At the DFT-r2SCAN level, Br substituting for S (site 1 of 4) in hexagonal ZnIn2S4 in P-3m1 (1 in 24) (remark: doubtful) shows a computed largest spacing between adjacent energy levels near the Fermi level of 0.466 eV. When undoped ZnIn2S4 (hexagonal, P63mc) is measured, the band gap is 2.5 eV (powder, 300 K, UV-Vis diffuse reflectance).

At the DFT-HSE06 level, a sodium substitutional on strontium in O4 Sr1 Y2 in Cmcm (with 10% sodium) (remark: doubtful: the cell isn't fully relaxed) shows a computed largest spacing between adjacent energy levels near the Fermi level of 4.522 eV, a computed energy of the lowest unoccupied state relative to the highest occupied state of 0.000 eV, a total magnetic moment per cell of 1 μ_B and a maximum atom-resolved spin moment of 0.106 μ_B. Experiment gives undoped O4 Sr1 Y2 (Pnma) a band gap of 6.1 eV (vacuum-ultraviolet reflectance).

According to DD-r2SCANH, a sulfur substitutional on oxygen (next to 1 Ti) in tetragonal BaTiO₃ (with 4.17% sulfur) has a computed largest spacing between adjacent energy levels near the Fermi level of 3.459 eV and a computed energy of the lowest unoccupied state relative to the highest occupied state of 3.459 eV. In the lab, BaTiO3 (P4mm) shows a band gap of 3.2 eV (undoped).

At the HSE12+SOC level, a neutral vacancy on the selenium sublattice (site 1 of 3) in Ag2 Ba1 Ge1 S1 Se3 in P1 (32-atom simulation cell) shows a computed largest spacing between adjacent energy levels near the Fermi level of 1.803 eV and a computed energy of the lowest unoccupied state relative to the highest occupied state of 1.803 eV.

According to WC, a magnesium substitutional on sodium in Ag1 F6 Na1 in R3̄ (1 out of 4) has a computed largest spacing between adjacent energy levels near the Fermi level of 0.766 eV and a computed energy of the lowest unoccupied state relative to the highest occupied state of 0.000 eV.

According to DFT-HSE06, a gallium substitutional on cadmium in Cd1 S3 Zn2 in Imm2 (1 out of 5) has a computed largest spacing between adjacent energy levels near the Fermi level of 2.407 eV and a computed energy of the lowest unoccupied state relative to the highest occupied state of 0.000 eV.

At the DFT (LDA) level, a carbon substitutional on sulfur in In1 S1 in Pnnm (with 12.5% carbon) shows a computed largest spacing between adjacent energy levels near the Fermi level of 1.252 eV and a computed energy of the lowest unoccupied state relative to the highest occupied state of 0.000 eV. In the lab, undoped In1 S1 (Pnnm) shows a band gap of 1.9 eV (single crystal, 300 K, optical measurements).

According to DFT-HSE06, Ge substituting for Sn in SnZrCl6 in R-3 (1 in 4) (remark: doubtful: the cells may differ in a second way, such as a distortion that only some of them made, so their differences needn't come from the stated change) has a computed largest spacing between adjacent energy levels near the Fermi level of 3.693 eV and a computed energy of the lowest unoccupied state relative to the highest occupied state of 3.693 eV.